formula  symmetry  case  functional  enthalpy of formation [eV atom⁻¹]  experiment
CsMgFeS3  Ama2  -  r2SCAN+rVV10  -1.1  -
FSbSr₂  Pmmn  -  DFT-r2SCAN  -2.3  -
Pd₃Rb₂S₄  Fmmm  -  DFT-PBE  -0.7  -
Rb2TiSb2S6  P-1  -  r2SCAN+rVV10  -1.0  -
CeReFeB6  Pmmm  -  DFT-r2SCAN  -0.5  -
FeSbAs  Pmn21  no spin  DFT-r2SCAN  0.0  -
AlF₇LaRb  P2₁  -  r2SCANh  -4.0  -
Mg₂P₂Se₆  R-3  no spin  r2SCAN+rVV10  -0.7  -
C₃PTi₂V₂  P6₃/mmc  -  DFT-r2SCAN  -0.9  -
Cs₂F₁₃Mn₄  P1  -  DFT-PBE  -2.5  -
Be₂P₂Sr  I4/mmm  -  DFT-r2SCAN  -0.8  -
CeGa₃Ni₅  Cmcm  -  DFT-r2SCAN  -0.4  -
F₆HgMg₂  P-31m  -  DFT-PBEsol  -2.8  -
AuLaSn  F-43m  -  DFT-r2SCAN  -1.0  -
2H-Se₂W  -  -  r2SCAN+D4  -0.6  formation enthalpy = -190 kJ/mol (at 298 K)
Cu₂FeO₃  Cmc2₁  -  DFT-r2SCAN  -0.9  -
BrCl₇O₂  P1  -  rev-vdW-DF2  0.0  -
Al₂KNaS₄  I-4  -  r2SCAN+rVV10  -1.4  -
AgK₃S₄Sn  P2₁  -  DFT-r2SCAN  -1.0  -
BMn₂W  I4/mcm  -  DFT-r2SCAN  -0.1  -
H₃LuO₃  R3c  -  r2SCAN+D4  -2.1  -
O₆RbSbW  Ima2  -  DFT-r2SCAN  -2.1  -
HfPbSe₄Tl₂  C2/c  -  DFT-r2SCAN  -1.0  -
yellow-phase CsI₃Pb  -  -  r2SCAN+rVV10  -1.2  formation enthalpy = -538.9 kJ/mol (solution calorimetry in DMSO)
Cs₃F₆Mn  I4/mmm  -  r2SCAN+U  -3.0  -
Cl₃Hf  Pmmn  -  r2SCAN+rVV10  -2.0  Cl3Hf (phase not stated): formation enthalpy = -778 kJ/mol
Mg₃MnO₄  Pmn2₁  -  r2SCAN+rVV10  -2.6  -
B₂NdO₈Tc  P-1  -  r2SCAN+rVV10  -2.5  -
Cr₃Cs₂P₃  Amm2  -  r2SCAN+rVV10  -0.5  -
S₃Sc₂  Fddd  -  DFT-r2SCAN  -2.2  formation enthalpy = -1171.5 kJ/mol, or -2.4284 eV/atom (298 K)
FKO₂Tc  P4/mmm  -  r2SCAN+rVV10  -2.1  -
F₆KTl₃  Fm-3m  -  DFT-HSE06  -2.0  -